compound	space group	system	measured	functional	remark	maximum zone-center phonon frequency (no LO-TO splitting) [1/cm]
PtS₂Cl₂	C2/m	+2.4% [010] uniaxial strain	-	rVV10	without LO-TO splitting	418
Ga₃P₂Sb	I-4m2	under biaxial strain of +0.8% in the (001) plane	Ga3P2Sb (alloy, F-43m): highest zone-centre phonon = 335 cm⁻¹ (film, Raman scattering)	r2SCAN meta-GGA	without LO-TO splitting	348
ZrZnIn	P6₃/mmc	-	-	PET-OMAD-S (machine-learned potential)	without LO-TO splitting	203
BaLaAgS₃	Cmcm	+1.5% [001] uniaxial strain	-	MACE-MPA-0 (machine-learned potential)	without LO-TO splitting	252